YVO4 (I4_1/amd, No. 141), uniaxial strain ε = +1.5% along [001]; DFT (r2SCAN); lowest optical phonon frequency at Γ (imaginary shown as negative): 96.12 1/cm; average κ_L at 300 K: 7.494 W m-1 K-1; 300 K lattice thermal conductivity (LTC) transverse to the c axis: 6.701 W m-1 K-1; c-axis lattice thermal conductivity at 300 K: 9.078 W m-1 K-1; lattice thermal conductivity (κ_xx + κ_yy + κ_zz)/3 at 300 K with one isotope per element: 7.503 W m-1 K-1 [lab value: YVO4 (I41/amd): thermal conductivity 9.5 W/(m K) (single crystal, along c, undoped, approximate literature average); unstrained YVO4 (I41/amd): thermal conductivity 8.9 W/(m K) (in the basal plane, 295 K, quasi-one-dimensional flash method)]
MgScTi (P4/nmm, No. 129), constrained to the MgScZr lattice; DFT (PBEsol); theoretical electronic band gap: 0.0 eV